Computed values

Measurements on SiO2 (amorphous) find an ionisation energy of 9.4 eV. With PBE, we obtain for the (010) face of silica (SiO2) (space group Pna21, #33) (10.7 Å film) an IP of 8.05 eV.

With PBE, we obtain for the (001) face of yttrium niobate (YNbO4) (space group P2/c, #13) (5.3 Å film) an IP of 6.98 eV.

Calculations on the (111) face of dibarium silicide (Ba2Si) (space group Fm-3m, #225) (4.6 Å film) with HSE06 yield an IP of 2.25 eV.

Calculations on the (010) surface of GeSiO4 (space group P21/c) (8.6 Å film) with PBEsol yield an IP of 8.43 eV.

Calculations on an ultrathin sheet of Ga2TeSe with r2SCAN (remark: doubtful) yield an IP of 5.68 eV.

Calculations on neutral V_Mo in a sheet of molybdenum disulphide (MoS2) (36-atom cell) with PBEsol yield an IP of 5.70 eV.

With PBE, we obtain for a (010)-oriented GeSiN2O surface (space group Cm, #8) (6.0 Å film) an IP of 6.60 eV.

With PBEsol, we obtain for a (110)-oriented chalcopyrite magnesium silicon arsenide surface (8.4 Å film) an IP of 5.20 eV.

With PBE+D3(BJ), we obtain for an ultrathin sheet of Zn2PBr (space group R3m, #160) (2 layers) (remark: doubtful) an IP of 4.11 eV.

Calculations on a (100)-oriented Si2CGe surface (space group Pmn21, #31) (8.5 Å film) with r2SCAN yield an IP of 5.00 eV.

With r2SCAN, we obtain for a (11-20)-oriented Pb3C2Ge surface (space group P3m1, #156) (4.0 Å film) an IP of 4.80 eV.

With PBEsol, we obtain for a (001)-oriented monoclinic hafnia surface (space group P21/c, #14) (10.3 Å film) an IP of 7.12 eV.

With HSE06@PBE, we obtain for the (100) surface of BSbO4 (space group I-4) (9.6 Å film) an IP of 7.92 eV.

Experiment gives the (110) surface of InSb (F-43m) an ionisation energy of 4.77 eV (single crystal, (110) face, photoelectric threshold). Calculations on a (110)-oriented zinc-blende indium antimonide surface (11.5 Å film) with r2SCAN yield an IP of 4.74 eV.

As measured, AlAs (F-43m) has an ionisation energy of 6 eV. Calculations on the (001) surface of AlAs (space group Pa-3) (13.9 Å film) with r2SCAN yield an IP of 5.62 eV.

With PBE+D3(BJ), we obtain for an ultrathin sheet of antimony(III) telluride (Sb2Te3) (space group Pnma, #62) (1 layer) an IP of 4.77 eV.

Calculations on a sheet of Sn2PtS2Se4 (space group Cm) (2 layers) with rev-vdW-DF2 (remark: doubtful) yield an IP of 5.89 eV.

With PBEsol, we obtain for the (100) surface of In4GaP5 (space group Imm2) (8.2 Å film) an IP of 5.26 eV.

With rev-vdW-DF2, we obtain for an ultrathin sheet of rhombohedral chromium(III) chloride (1 layer) an IP of 6.77 eV.

With r2SCAN, we obtain for a (11-20)-oriented GaAlPSb surface (space group R3m, #160) (8.3 Å film) an IP of 5.26 eV.

With r2SCAN, we obtain for the (11-20) surface of InGaNAs (space group R3m) (3.7 Å film) an IP of 5.44 eV.

Calculations on a (11-20)-oriented InBP2 surface (space group R3m, #160) (7.4 Å film) with PBE yield an IP of 4.97 eV.

Calculations on a (001)-oriented TiGe2O6 surface (space group C2, #5) (17.3 Å film) with LDA yield an IP of 8.50 eV.

Experimentally, the (110) surface of GaP (F-43m) has an ionisation energy of 6.01 eV ((110) face). With PBEsol, we obtain for the (110) surface of zinc-blende GaP (space group F-43m) (17.3 Å film) an IP of 5.30 eV.